Computed values

formula	symmetry	case	functional	remark	result	observed
cubic LaPbAlNbO$_{6}$	F$\bar{4}$3m	at 20 GPa	DFT (r2SCAN)	-	calculated energy gap 0.00 eV	-
Ti2PtPdSi4	Pm	-	rev-vdW-DF2	doubtful: it includes the strain energy of another functional's geometry	formation enthalpy -0.45 eV/atom	-
rhombohedral Li$_{2}$TaNbO$_{6}$	R$\bar{3}$	-0.75% [0001] uniaxial strain	HSE06@PBE	-	calculated smallest valence-to-conduction band gap at the same k-point 4.833 eV	-
monoclinic SnGe$_{3}$HfSiN$_{8}$	Pm	+1.5% [100] uniaxial strain	DFT (PBE)	-	d$_{max}$ from Ge to its first coordination shell 1.938 Å; ⟨ε$_{⊥}$⟩ -0.454 %	-
rhombohedral GaAl$_{3}$O$_{6}$	R3	-	DFT (PBE)	-	lattice parameter a 4.872 Å; lattice constant c 13.24 Å; volumetric mass density 4.513 g/cm^3; mean distance to the closest neighbouring atom 1.887 Å; min. Al–1NN distance 1.880 Å; d$_{max}$ from Al to its first coordination shell 2.005 Å	-
trigonal ScInN$_{2}$	P$\bar{3}$m1	-	DFT (PBE)	-	harmonic mean of the directional hole effective masses 0.417 m_0	-
M'-YTaO4	P2/c	started as Pc	DFT (PBEsol)	-	relative energy E$_{rel}$ (reference: P2/c structure) 0.00 meV per atom	-
rhombohedral Li$_{7}$VO$_{6}$	R3	-	PBE+U	-	largest local spin magnetic moment μ$_{spin}$ 0.000 μ_B	-
orthorhombic MnFe$_{3}$Co$_{2}$Ni$_{2}$	Fmmm	+1% isotropic strain within the (001) plane	DFT (PBE)	-	DOS near E$_{F}$ (about ±0.2 eV) 0.986 states/eV per atom; DOS spin polarization near E$_{F}$ -66.76 %; largest local spin magnetic moment μ$_{spin}$ 3.127 μ_B; strain energy E$_{s}$ 1.728 meV per atom; half-trace of the in-plane stress tensor (compression negative) 2.797 GPa	-
molybdenum diselenide (MoSe$_{2}$)	-	two-dimensional (2D) nanosheet, uniaxial ΔL/L$_{0}$ = +1.2% along the in-plane direction orthogonal to a shortest lattice vector	DFT (LDA)	-	E$_{vac}$ − E$_{CBM}$ 3.84 eV	-
monoclinic Si$_{3}$Ge$_{3}$N$_{8}$	Cc	+3.6% shear, axes [001] and [010]	SevenNet-l3i5 (machine-learned potential)	-	strain energy E$_{s}$ 4.662 meV per atom; shear stress τ 3.558 GPa	-
w-boron nitride	-	+1.5% [0001] uniaxial strain	MACE-MPA-0 (machine-learned potential)	-	strain energy E$_{s}$ 3.730 meV per atom; applied uniaxial stress (σ > 0 for tension) 13.30 GPa	-
monoclinic Sc$_{3}$InN$_{4}$	C2/m	+1% isotropic strain within the (001) plane	DFT (PBEsol)	-	atomic volume 11.7 Å³ per atom	-
monoclinic Ga$_{3}$AlO$_{6}$	Cm	-	DFT (PBE)	-	calculated smallest valence-to-conduction band gap at the same k-point 2.517 eV	Al0.5Ga1.5O3 (alloy, monoclinic beta, C2/m): band gap 5.15 eV (film, XPS energy loss onset)
In4As3P	P-43m	-	DFT (LDA)	-	atomic volume 26.9 Å³ per atom	-
Cd6S4SeTe	P3m1	-	DFT (r2SCAN)	-	formation enthalpy -0.74 eV/atom	-